Computed values

DFT-r2SCAN run on Zr3As2Se [No. 71] finished: E_form = -1.3 eV/atom
r²SCAN+rVV10 run on ScNaTe2 [No. 166] finished: E_form = -1.4 eV/atom
DFT-PBEsol run on Al7Pd2La3 [No. 166] finished: E_form = -0.7 eV/atom
DFT-r2SCAN run on Cu2BaO2 [No. 69] finished: E_form = -1.4 eV/atom
r²SCAN+rVV10 run on Cu3NaSe2 [No. 12] finished: E_form = -0.4 eV/atom
DFT-r2SCAN run on Ti2BiKO6 [No. 146] finished: E_form = -2.6 eV/atom
r²SCAN+rVV10 run on PdCs3F5 [No. 127] finished: E_form = -2.5 eV/atom
r²SCAN+rVV10 run on KNaTl2Cl6 [R3] finished: E_form = -1.5 eV/atom
r²SCAN+rVV10 run on cubic BaZrO3 [Pm-3m] finished: E_form = -3.7 eV/atom [observed: formation enthalpy -1779.4 kJ/mol]
r²SCAN+rVV10 run on BaAg2SiSe4 [I222] finished: E_form = -0.9 eV/atom
r²SCAN+rVV10 run on SnPdCu2 [No. 216] finished: E_form = -0.2 eV/atom
DFT-PBEsol run on In2ScLi [No. 123] finished: E_form = -0.4 eV/atom
r²SCAN+rVV10 run on LiMgPO4 [Pna21] finished: E_form = -2.8 eV/atom
r²SCAN+D4 run on VO2H [No. 7] finished: E_form = -2.1 eV/atom
HSE06+D3 run on perovskite ZnNaF3 finished: E_form = -2.7 eV/atom [observed: formation enthalpy -1341 kJ/mol (powder, 298 K, quantitative DTA of the reaction NaF + ZnF2)]
r²SCAN+rVV10 run on cubic PbBaO3 [No. 221] finished: E_form = -2.0 eV/atom
r²SCAN+rVV10 run on NaYCl4 [P2/c] finished: E_form = -2.5 eV/atom
r²SCAN+rVV10 run on MgCd(OH)4 [P-3m1] finished: E_form = -1.5 eV/atom
DFT-r2SCAN run on TiMo2Al [Fm-3m] finished: E_form = 0.0 eV/atom
DFT-r2SCAN run on HfZrO4 [P-4m2] finished: E_form = -3.7 eV/atom
DFT-r2SCAN run on Sn4RuLi [No. 140] finished: E_form = -0.2 eV/atom
DFT-r2SCAN run on U3Sr2Na2O12 [No. 166] finished: E_form = -3.2 eV/atom
DFT-r2SCAN run on AuPd2Ca [No. 123] finished: E_form = -0.6 eV/atom
DFT-r2SCAN run on CuKO [No. 139] finished: E_form = -1.1 eV/atom